Calculated properties

hybrid DFT (HSE06) run on SnSe (Fm-3m), on the lattice of GeSe finished: theoretical band gap = 0.00 eV; vs experimental value: unstrained SnSe (orthorhombic distorted rock salt): band gap = 0.9 eV (300 K, indirect)
HSE06@PBE run on Ga3AlN4 (Pm), -2.25% biaxial strain in the (001) plane finished: theoretical band gap = 3.90 eV; vs experimental value: Al0.25Ga0.75N (alloy): optical gap = 4.2 eV (film, nanostructure, 10 K, approximate absorption edge, waveguide layer in GaN quantum dot heterostructure, photoluminescence excitation)
DFT (PBE) run on NaCrO2 (C2/m, no. 12) finished: theoretical band gap = 1.66 eV
HSEsol run on Sr2FeBiO6 (P4/mmm, no. 123) finished: theoretical band gap = 0.00 eV
DFT (r2SCAN) run on V4C2AsCl (P-6m2), on the lattice of Co4C2AsCl finished: theoretical band gap = 0.00 eV
GW (G0W0@PBE) run on LiSbSe2 (Cm, no. 8), ε_biax = +3% in the (001) plane (remark: doubtful: the step to a band edge, which was taken from another method's bands, may not hold here) finished: theoretical band gap = 0.33 eV
PBE+D2 run on YInN2 (P4/mmm), on the lattice of YScN2 finished: theoretical band gap = 0.00 eV
DFT (r2SCAN) run on ZrMoC2 (P4/mmm, no. 123), ε_biax = -1.5% in the (001) plane finished: theoretical band gap = 0.00 eV
GW (G0W0@PBE) run on w-BN (P6_3mc, no. 186) finished: theoretical band gap = 6.77 eV; vs experimental value: BN (phase not stated): band gap = 6.4 eV (300 K, indirect)
DFT (r2SCAN) run on WMoS2Se2 (Pm), +1.5% uniaxial strain along [100] finished: theoretical band gap = 0.86 eV; vs experimental value: WMoS2Se2 (alloy, P63/mmc): optical gap = 1.74 eV (nanostructure, UV-Vis absorbance)
hybrid DFT (HSE06) run on HfGe (F-43m, no. 216) (remark: doubtful: the step to a band edge, which was taken from another method's bands, may not hold here) finished: theoretical band gap = 0.72 eV; vs experimental value: HfGe (Pnma): band gap = 0 eV (metallic, no gap)
PBE0 run on In2Ga2Al3P7 (I-4m2, no. 119) finished: theoretical band gap = 2.91 eV
DFT (PBEsol) run on HfNbZr2O8 (I-42m, no. 121) finished: theoretical band gap = 0.00 eV
hybrid DFT (HSE06) run on LiGaMo2O8 (P-1), -1.2% biaxial strain in the (010) plane finished: theoretical band gap = 4.90 eV
HSE06@PBE run on Zn2SeTe (P2), +2.4% biaxial strain in the (100) plane finished: theoretical band gap = 1.26 eV; vs experimental value: unstrained ZnSe0.5Te0.5 (alloy, F-43m): band gap = 2.3 eV
AM05 run on anhydrite (CaSO4) (Cmcm), -1.5% biaxial strain in the (010) plane finished: theoretical band gap = 6.31 eV
DFT (PBEsol) run on TaZn2 (Fd-3m), -0.5% uniaxial strain along [111] finished: theoretical band gap = 0.00 eV
hybrid DFT (HSE06) run on GeSi5C6 (P31m, no. 157), ε_biax = +0.5% in the (10-10) plane finished: theoretical band gap = 3.23 eV
PBE0@PBE run on vacancy-ordered double perovskite Cs2SnCl6 (Fm-3m, no. 225) finished: theoretical band gap = 4.79 eV; vs experimental value: optical gap = 4.89 eV (powder, diffuse reflectance)
DFT (r2SCAN) run on ordered GeSe0.5Te0.5 (Cm, no. 8) finished: theoretical band gap = 0.49 eV
HSEsol run on AuVOSe (Pmm2, no. 25) finished: theoretical band gap = 0.00 eV
r2SCAN+rVV10 run on BiSb5Se6 (P3m1, no. 156), same cell size and shape as BiSb5Te6 finished: theoretical band gap = 0.00 eV
HSEsol run on AgAlSSe (R3m, no. 160), ε_biax = -1.5% in the (0001) plane finished: theoretical band gap = 0.52 eV
HSE06+D3(BJ) run on 2H-CuAlO2, ε_biax = -3.6% in the (0001) plane finished: theoretical band gap = 3.36 eV